First-principles data

At the DFT-HSE06 level, hexagonal CaCdOS (P6₃mc, No. 186) (ε_[0001] = +1%, uniaxial) shows a calculated band gap of 2.78 eV. At the PBEsol+DMFT level, tetragonal Pd₆NiAg (P4/mmm, No. 123) (ε_[001] = +0.5%, uniaxial) shows a calculated band gap of 0.00 eV. At the EV93 level, hexagonal La₃VSb₅ (P6₃/mcm, No. 193) shows a calculated band gap of 0.00 eV. According to GW (G0W0@HSE06), Cs2HgSe2 (C2/m) has a calculated band gap of 3.55 eV. In the lab, Cs2HgSe2 (Pbam) shows an optical gap of 3.0 eV (at an unstated temperature, by diffuse reflectance, on a powder).